At the r2SCAN, Reuss's bound at 300 K level, O8SrTe3 (space group C2/c, #15) shows a Reuss bulk modulus K_R at 300 K (r2SCAN) of 41.8 GPa. At the r2SCAN+rVV10, from the optical spectrum level, BaBi2Mg (space group I4/mmm, #139) shows an intraband plasma frequency of 3.47 eV. At the r2SCAN level, the (100) surface of Fe7Pt (space group Im-3m) shows an E_surf of 2.48 J/m². At the r2SCAN level, Co7Fe (space group Fm-3m, #225) shows an atomic volume of 11.0 A^3/atom. At the r2SCAN+rVV10 level, O12P2SeZr2 (space group Pc, #7) shows a bulk modulus of 42 GPa. According to r2SCAN+rVV10, LaPdSn (space group P-62m) has a mass density of 8.51 g/cm^3, a decomposition energy (negative if stable) of -54 meV/atom, an energy of cohesion of 5.05 eV atom⁻¹ and a total density of states (TDOS) at E_F of 0.24 per eV per atom. At the r2SCAN+U+rVV10 level, AgCr3O8 (space group C2/m, #12) shows a maximum phonon frequency ω_max at the Gamma point (no NAC) of 985 cm⁻¹, a ratio of strongest-line to total infrared intensity (I_max/I_tot) of 39 %, an I_IR of the most intense line of 4098 km/mol per formula unit, a volume-normalized sum of all IR mode intensities of 68.11 km/mol per Å³ and a frequency of the most intense IR-active mode of 793 cm⁻¹. At the r2SCAN level, Ca7N2Sb3 (space group I4/mmm, #139) shows a spectral bandwidth of optical hyperbolicity of 0.00 eV, a chroma √(a*² + b*²) of 11, a L* of 54, a CIELAB red–green component of -2, a CIE 1976 colour parameter b* of -11 and a lowest plasma energy ħω_p over all polarisations of 1.41 eV. At the r2SCAN, Reuss's bound at 300 K level, Zr2Si (dizirconium silicide) (space group I4/mcm, #140) shows a Reuss bulk modulus K_R at 300 K (r2SCAN) of 127.8 GPa. According to r2SCAN, LiMg3Ga3 (space group Cmcm) has a √⟨v_F²⟩ of 8.31 10⁵ m/s, a plasma frequency along the a axis of 4.93 eV, an ω_p (E ∥ b) of 4.78 eV and a c-axis plasma frequency of 6.61 eV. At the r2SCAN level, the (102) surface of La2Pd4GaGe3 (space group P-4m2) shows an E_surf of 1.19 J/m². According to Eliashberg theory (on r2SCAN's linear response, with PBEsol's spin-orbit correction), HfZrC2 (space group P4/mmm) has a r2SCAN electronic specific heat coefficient γ, including any spin-orbit correction of 1.14 mJ/(mol K²), a superconducting transition temperature from anisotropic Eliashberg theory in r2SCAN, including any correction for spin-orbit coupling of 0.0 K, an electron-phonon coupling constant λ of 0.18, a superconducting T_c within the isotropic approximation to Eliashberg theory of 0.0 K, a λ⟨ω²⟩ (r2SCAN, with any SOC correction) of 457 meV² and an Allen-Dynes logarithmic average frequency ω_ln (r2SCAN, any SOC correction included) of 40.4 meV. At the HSE06 level, Ag2GeHgTe4 (space group I-4, #82) shows an electron Fermi-surface complexity factor calculated with the HSE06 hybrid functional of 0.8, a minimum eigenvalue of the electron effective mass tensor at the HSE06 level of 0.05 m_e, a largest principal electron effective mass (HSE06) of 0.05 m_e, a min[E_CB2(k) − E_CB1(k)] for k near the CBM (HSE06) of 1.83 eV, an assured electron Fermi-surface complexity factor N_v*K* at the HSE06 level of 0.8 and an assured DOS mass m_d* for electrons from HSE06 of 0.04 m_e. According to PBEsol, cubic boron monoarsenide (window: 700 1400) has a scattering efficiency S of the strongest band at Raman shifts from 700 to 1400 cm⁻¹ of 0.0 10⁻⁹ per cm and steradian, a total Raman scattering efficiency in the 700–1400 cm⁻¹ range (excluding LO modes) of 0.0 10⁻⁹ per cm and steradian and a maximum phonon frequency ω_max at the Gamma point (no NAC) of 691 cm⁻¹. Measurements on BAs (F-43m) find a highest zone-centre phonon of 698 cm⁻¹ (zinc blende, single crystal, 294 K, Raman spectroscopy). At the rev-vdW-DF2 level, AuGaSe2 (space group Cc, #9) shows a formation energy from the elements of -0.33 eV atom⁻¹. At the r2SCAN0 level, Ca2HfO4 (space group Pbam, #55) shows a formation energy from the elements of -3.56 eV atom⁻¹. According to derived from AMSET without the carriers' screening of phonons (r2SCAN's bands fitted to HSE06's, with spin-orbit coupling), and from the phonons' Boltzmann equation (r2SCAN), zinc-blende AlAs (space group F-43m) has a dimensionless figure of merit at 600 K, optimized over hole concentration, with the phonon thermal conductivity scaled from 300 K of 0.0382. According to PBEsol, a (110) slab of AuTl8 (space group I4/mmm, #139) has a WF of 3.77 eV. According to r2SCAN, IrMn5 (space group Cmmm, #65) (remark: the magnetic order is undecided) has a largest local moment of 3.82 μB, a saturation magnetization of 0.42 T, a magnitude of the spin polarization at the Fermi level of 15 % and an energetic preference for ferromagnetism over the lowest-lying alternative ordering of -296 meV per magnetic atom. According to r2SCAN, Nb3Al2N (space group P4132) has a bulk modulus of 208 GPa. According to r2SCAN+rVV10, LaRhSe3 (space group Pnma, #62) has a rigidity modulus of 42 GPa and a Young's modulus E of 110 GPa. According to time-dependent r2SCAN, BaMnTe2 (space group Pnma, #62) has an energy loss at the strongest EEL peak by time-dependent density functional theory of 13.4 eV. At the HSE06 level, N2NbSc (space group P63/mmc, #194) shows a computed bandgap of 0.42 eV. At the r2SCAN level, inverse Heusler CoFe2Ga shows a net magnetic moment μ of 1.60 μ_B/atom. Experimentally, CoFe2Ga (L2_1, Fm-3m) has a saturation moment per atom of 1.27 μB. At the r2SCAN+rVV10 level, Cs2Sb3Te6 (space group C2/m, #12) shows a formation energy from the elements of -0.43 eV atom⁻¹. At the r2SCAN level, CGeNbV (space group P63mc, #186) shows a mass density of 7.26 g/cm^3, a decomposition energy (negative if stable) of 34 meV/atom, an energy of cohesion of 6.19 eV atom⁻¹ and a total density of states (TDOS) at E_F of 0.46 per eV per atom. At the r2SCAN+U level, O8Si2V3 (space group Pc, #7) shows a mass density of 4.25 g/cm^3 and a decomposition energy (negative if stable) of 26 meV/atom. According to DD-RSH-CAM with spin-orbit coupling, sulvanite Cu3NbTe4 (space group P-43m, #215) has a computed bandgap of 1.51 eV. According to r2SCAN, N4Sc3Ta (space group Cmmm, #65) has a mass density of 7.01 g/cm^3, a decomposition energy (negative if stable) of 35 meV/atom, an energy of cohesion of 6.88 eV atom⁻¹ and a total density of states (TDOS) at E_F of 0.21 per eV per atom. At the r2SCAN level, BaO7Sr2Ti2 (space group I4/mmm, #139) shows a net magnetic moment μ of 0.00 μ_B/atom. At the r2SCAN level, MgZn2-type Re2Sc shows an atomic volume of 17.1 A^3/atom. Experimentally, it has a volume of 17.23 Å³/atom (diffraction). According to r2SCAN+rVV10, Mg2SSe2Zn (space group Cmc21, #36) has a mass density of 3.56 g/cm^3, a decomposition energy (negative if stable) of 46 meV/atom and an energy of cohesion of 3.59 eV atom⁻¹.